Q: What does r2SCAN+rVV10 give for a 2D slab of W₂Se₃S (remark: doubtful)?
A: The ionization energy is 5.64 eV.

Task: estimate the GW (G0W0 from PBE) result for Cd₂ZnS₂Se (P3m1).
Answer: calculated bandgap 1.26 eV

Q: What does WC give for Cr3C (Pnma)?
A: The electronic DOS in a window of about ±0.4 eV centered on the Fermi energy is 0.823 states/eV per atom.

Q: What does GGA-PBEsol give for CdHg₅Sb₄ (P4̄2m)?
A: The cell volume per atom is 30.8 Å3/atom.

Q: What does r²SCAN give for HgZnSe2 (R3m)?
A: The calculated minimum direct band gap is 0.337 eV.

Task: estimate the r²SCAN result for SrCa₃Si₈ (C222) (ε_[010] = -1.2%, uniaxial).
Answer: electronic DOS in a window of about ±0.4 eV centered on the Fermi energy 0.261 states/eV per atom, total energy per atom referenced to zero strain 1.349 meV per atom and uniaxial tensile stress (negative in compression) -1.754 GPa

Task: estimate the PET-OMat-S (machine-learned potential) result for HfSi (Cmcm).
Answer: energy difference ΔE with respect to the Pnma phase 350.6 meV per atom

Q: What does PET-OMAD-S (machine-learned potential) give for In₅PAs₄ (R3m)?
A: The bulk elastic modulus is 55 GPa.

Task: estimate the GGA-PBEsol result for GeSc₂Te₄ (I4̄m2).
Answer: bulk elastic modulus 53 GPa

Experimentally, ZrO2 (P42/nmc) has a Young's modulus of 210 GPa (tetragonal, ceramic, Y2O3-stabilised (Y-TZP)). Experimentally, ZrO2 (monoclinic, P21/c) has a shear modulus of 96 GPa (polycrystal, 298 K).
Task: estimate the GGA-PBE result for ZrO2 (P42/nmc).
Answer: G_VRH 50.70 GPa, Young's modulus E in the Hill approximation 138.0 GPa, elastic constant C12 210.1 GPa, elastic constant C13 52.84 GPa and elastic constant C33 250.8 GPa

Q: What does vdW-DF-cx give for Fe₂GaSb (Pmn2₁)?
A: The electronic DOS in a window of about ±0.2 eV centered on the Fermi energy is 0.633 states/eV per atom, the spin polarization near EF is -24.50 % and the largest single-site spin moment (m_max) is 2.050 μB.

Q: What does PW91 give for KNbO₂S (P4mm)?
A: The calculated bandgap is 1.65 eV.

Experiment gives unstrained LaCrGe3 (hexagonal, P63/mmc) a band gap of 0 eV (metallic, no gap).
Q: What does GGA-PBEsol give for LaCrGe₃ (P6₃/mmc) (uniaxial strain ∥ [112̄0]: +3%, transverse dimensions constant)?
A: The calculated bandgap is 0.00 eV.

Task: estimate the revPBE result for Ga₂NAs (P4̄m2) (+3.38% [100]/[001] shear strain) (remark: without LO-TO splitting).
Answer: ω_max(Γ) 430 cm⁻¹

Task: estimate the GGA-PBE result for Ir₂GeSi (P2₁) (+0.75% equibiaxial strain in (001)).
Answer: lattice parameter along the a axis 4.882 Å, b lattice parameter 4.873 Å, lattice constant c 4.811 Å, D_calc 14.08 g/cc, mean nearest-neighbor separation 2.519 Å and minimum first-shell distance around Ge 2.508 Å

Task: estimate the HSE06@PBE result for Sr3As4 (Fdd2) (on the lattice of Sr3P4).
Answer: calculated minimum direct band gap 1.297 eV

Q: What does GGA-PBEsol give for Sr₂PbSnO₆ (Fm3̄m)?
A: The E_f is -1.98 eV per atom.

Q: What does GGA-PBEsol give for LaBiFe₂O₆ (R3) (spin polarisation off)?
A: The cell volume per atom is 10.8 Å3/atom.

Task: estimate the SevenNet-l3i5 (machine-learned potential) result for CdZnGe₂O₆ (R3).
Answer: cell volume per atom 11.1 Å3/atom

Q: What does GGA-PBE give for Cd2As3I (C2/c) (+3% biaxial strain in the (001) plane)?
A: The effective mass of electrons is 0.28 m_e.

Experiment gives unstrained Sb2Se2Te (hexagonal, R-3m) a = 4.12, c = 29.5 Å (single crystal, approximate, end of single-phase solid solution range).
Q: What does PBE+D3(BJ) give for Sb₂Se₂Te (R3̄m) (-2% equibiaxial strain in (0001))?
A: The lattice parameter along the a axis is 4.027 Å, the lattice constant c is 29.21 Å, the D_calc is 6.426 g/cc, the mean nearest-neighbor separation is 2.862 Å, the minimum first-shell distance around Sb is 2.798 Å and the largest Sb–ligand distance in the first coordination shell is 3.118 Å.

Task: estimate the GGA-PBEsol result for InGaN₂ (P3m1).
Answer: cell volume per atom 13.4 Å3/atom

Task: estimate the SCAN result for MgCd2Se3 (Imm2).
Answer: cell volume per atom 27.7 Å3/atom

Task: estimate the GGA-PBEsol result for GaAl3PAs3 (R3m) (+1% biaxial strain in the (0001) plane).
Answer: calculated bandgap 1.24 eV